Simulation summary

HISS run on Ni4Pt3Co in Imm2, -1% (100) biaxial strain (remark: doubtful: the cells may be in different spin or electronic states, so their differences needn't come from the stated change) finished: density of states within about 0.2 eV of the Fermi level = 0.249 states/eV per atom, spin polarisation near the Fermi level = -30.74 %, largest spin moment on one atom = 2.483 μB
MACE-MPA-0 (machine-learned potential) run on Pt5Mn in Cmmm (remark: without LO-TO splitting) finished: top optical phonon = 199 cm-1
optB88-vdW run on C8H7ClO2Ru in P-1 (remark: doubtful: it includes the strain energy of another functional's geometry) finished: energy of formation = -0.25 eV/atom
N12 run on PbCs2Cl4 in C2/m (remark: doubtful: it relaxed to a cell whose proportions differ from the given one's by over 8%) finished: volume = 37.2 Å³/atom
M06-HF run on RbInI4O12 in C2, -0.5% biaxial strain in the (001) plane finished: calculated band gap = 11.12 eV
rMS-RPBEl run on IrMo2O6 in P-3m1 (remark: not the ground state) finished: net moment = 0.44 μB/atom
MACE-MPA-0 (machine-learned potential) run on CuCdO2 in I-42d (remark: without LO-TO splitting) finished: top optical phonon = 429 cm-1
PBEsol run on LuGeSi in Cmcm finished: density of states within about 0.2 eV of the Fermi level = 0.358 states/eV per atom, shear modulus (Hill average) = 63.53 GPa, Young's modulus (Hill average) = 153.6 GPa, Poisson's ratio (Hill average) = 0.209, longitudinal speed of sound in a polycrystal = 4.580 km/s, transverse speed of sound in a polycrystal = 2.779 km/s
MACE-MPA-0 (machine-learned potential) run on CuCa4O5 in I4/m finished: energy of formation = -2.53 eV/atom
rSCAN run on Mn2SbBi in R-3m finished: net moment = 2.03 μB/atom
DD-RSH-CAM run on Cu2KRb3Sb2 in Pm, [100] axis strained uniaxially by -1.2% finished: calculated band gap = 1.99 eV
HSE06 run on Pt2Nb3W3 in Pmm2 finished: bulk modulus = 268 GPa
MACE-MPA-0 (machine-learned potential) run on NbZr3O8 in Pmm2 (remark: without LO-TO splitting) finished: top optical phonon = 650 cm-1
PBEsol run on GdRbSeS in P2/m finished: lowest optical phonon at the zone centre (negative if imaginary) = 51.31 cm⁻¹
PBEsol run on ScAlO3 in P63/mmc finished: volume = 11.1 Å³/atom; vs experiment: ScAlO3 (Pnma): volume = 9.30 Å³/atom (293 K, diffraction)
vdW-DF3-opt2 run on Ir2AgRu4 in Imm2, at 6 GPa finished: density of states within about 0.2 eV of the Fermi level = 0.973 states/eV per atom